DFT results

Within HSE06, GeI₂ (P6₃mc) is found to have an ε_inf of 6.96, an optical refractive index of 2.64, an optical anisotropy Δn of 0.551, a sub-bandgap reflectance of 0.203 and an electronic polarizability of 16.9 Å³ per formula unit. Cr(SeO₃)₂ (P2₁/c) was studied in r2SCAN+U and HSE06, where its ε_inf equals 4.31, its lattice contribution to the static dielectric constant equals 11.3, its optical refractive index equals 2.08, its optical anisotropy Δn equals 0.195, its sub-bandgap reflectance equals 0.122 and its electronic polarizability equals 16.2 Å³ per formula unit. alpha-CdUO₄ was studied in r2SCAN, where its ε_inf equals 6.38, its lattice contribution to the static dielectric constant equals 15.2, its optical refractive index equals 2.53, its optical anisotropy Δn equals 0.207, its sub-bandgap reflectance equals 0.187 and its electronic polarizability equals 11.6 Å³ per formula unit. fergusonite-type NdTaO₄ was studied in r2SCAN, where its ε_inf equals 4.28, its lattice contribution to the static dielectric constant equals 15.7, its optical refractive index equals 2.07, its optical anisotropy Δn equals 0.104, its sub-bandgap reflectance equals 0.121 and its electronic polarizability equals 9.94 Å³ per formula unit. As measured, NdTaO4 (C2/c) has an electronic permittivity of 4.57 (M-type fergusonite, I2/a, ceramic, 300 K, infrared reflectivity fit). VTe (P4/nmm) was studied in r2SCAN+U+rVV10 and PBEsol+U, where its ε_inf equals 14.2, its lattice contribution to the static dielectric constant equals 0.41, its optical refractive index equals 3.76, its optical anisotropy Δn equals 1.923, its sub-bandgap reflectance equals 0.336 and its electronic polarizability equals 11.1 Å³ per formula unit. Rb2CdO2 (Pbcn) was studied in HSE06, where its ε_inf equals 3.23, its optical refractive index equals 1.80, its optical anisotropy Δn equals 0.158, its sub-bandgap reflectance equals 0.081 and its electronic polarizability equals 10.8 Å³ per formula unit. Y2HfO5 (Cmcm) was studied in r2SCAN, where its ε_inf equals 3.57, its lattice contribution to the static dielectric constant equals 7.89, its optical refractive index equals 1.89, its optical anisotropy Δn equals 0.040, its sub-bandgap reflectance equals 0.095 and its electronic polarizability equals 13.7 Å³ per formula unit. Within HSE06, BaGe₆N₈ (Imm2) is found to have an ε_inf of 4.87, an optical refractive index of 2.21, an optical anisotropy Δn of 0.055, a sub-bandgap reflectance of 0.142 and an electronic polarizability of 27.9 Å³ per formula unit. orthorhombic LiCuVO₄ was studied in r2SCAN and HSE06, where its ε_inf equals 4.24, its lattice contribution to the static dielectric constant equals 7.52, its optical refractive index equals 2.06, its optical anisotropy Δn equals 0.214, its sub-bandgap reflectance equals 0.120 and its electronic polarizability equals 8.78 Å³ per formula unit. Na₂ZnGeO₄ (Pc) was studied in r2SCAN, where its ε_inf equals 2.88, its lattice contribution to the static dielectric constant equals 3.22, its optical refractive index equals 1.70, its optical anisotropy Δn equals 0.026, its sub-bandgap reflectance equals 0.067 and its electronic polarizability equals 9.73 Å³ per formula unit. Within r2SCAN, FeSeS (Pmn21) is found to have an ε_inf of 16.9, a lattice contribution to the static dielectric constant of 4.31, an optical refractive index of 4.11, an optical anisotropy Δn of 0.473, a sub-bandgap reflectance of 0.371 and an electronic polarizability of 9.01 Å³ per formula unit. La₂Si₃O₉ (P6₃/m) was studied in r2SCAN, where its ε_inf equals 2.98, its lattice contribution to the static dielectric constant equals 6.15, its optical refractive index equals 1.73, its optical anisotropy Δn equals 0.010, its sub-bandgap reflectance equals 0.071 and its electronic polarizability equals 19.2 Å³ per formula unit.